Calculated properties

formula	space group	case	theory	result	measured
β-HgS	F-43m, #216	-	PBEsol+D3(BJ)	bulk elastic modulus 66 GPa	HgS (cinnabar, P3121): bulk modulus = 19.4 GPa (powder, compressibility data)
ordered ZrS1.5Te0.5	P3m1, #156	neutral sulfur vacancy defect (site 1 of 3), 24-atom supercell	PBE+D3(BJ)	mean radial displacement of the defect's first coordination shell (positive outward) 0.259 angstrom; max. displacement of host atoms 1.045 angstrom	-